Computed values

formula, space group, system, functional, remark, result, measured
Hg6SeTe5, P2, "As substituting for Te (site 1 of 3), 1 in 10", GGA-PBEsol, -, calculated widest DOS gap near the Fermi level E_F 0.241 eV; calculated HOMO-LUMO energy gap ΔE_HL 0.000 eV, -
In2GaP2As, "Cm, monoclinic", "Ge replacing P (site 2 of 4), substitution level 1/12", r²SCAN, -, unit cell dimension a 18.04 angstrom; unit-cell edge length b 4.105 angstrom; unit-cell parameter c 8.266 angstrom; average nearest-neighbor distance at the 4-coordinate dopant site 2.566 angstrom; per-atom volume change ΔV/V_0 0.597 %, -
intermetallic LiScPdSn, "F-43m, cubic", "(110)-oriented surface, 4.6 Å thick", GGA-PBEsol, -, surface energy 1.27 J/m^2, -
rocksalt neptunium nitride, -, "(001)-oriented surface, 14.4 Å thick", GGA-PBEsol, -, average nearest-neighbor distance 2.354 angstrom; film thickness (nucleus to nucleus) 11.89 angstrom; closest atom–atom distance 2.297 angstrom, -
wolframite-type magnesium molybdate, "P2/c, monoclinic", "Re replacing Mg, substitution level 1/4", GGA-PBEsol, doubtful: two programs disagree under PBEsol, ΔE_sub 5.29 eV, -
Ti2GaN MAX phase, -, "(10-10)-oriented surface, 12.9 Å thick", r²SCAN, -, workfunction 3.92 eV, -
indium telluride (In2Te), "Cmcm, orthorhombic", -, r2SCAN+SOC, -, V/N 30.7 A^3/atom, -
A15 Nb3Ga, "Pm-3n, cubic", -, r²SCAN, -, V/N 17.2 A^3/atom, volume 17.21 Å³/atom (diffraction)
Cd4Zn4S5Te3, "P3m1, trigonal", "neutral missing Zn atom (next to 4 Te), 48-atom supercell", r²SCAN, -, "avg. 1NN radial relaxation around the defect (+ outward, − inward) -0.225 angstrom; largest displacement magnitude among host-lattice atoms 0.228 angstrom", -
hafnium zirconium copper silicide (HfZrCuSi4), -, "film with its surfaces parallel to the (001) planes, approximately 7 Å thick, indexed in the ordered unit cell, with Au on the outermost Cu sites", GGA-PBEsol, doubtful, DOS within ~0.2 eV of E_F 0.567 states/eV per atom, -
In3AsS3, "Cm, monoclinic", -, GGA-PBEsol, -, lowest optical-branch frequency at the BZ center (negative for an imaginary mode) 26.88 cm⁻¹, -
intermetallic MgYZn4, "P6/mmm, hexagonal", -, DFT-LDA, -, DOS within ~0.4 eV of E_F 0.489 states/eV per atom, -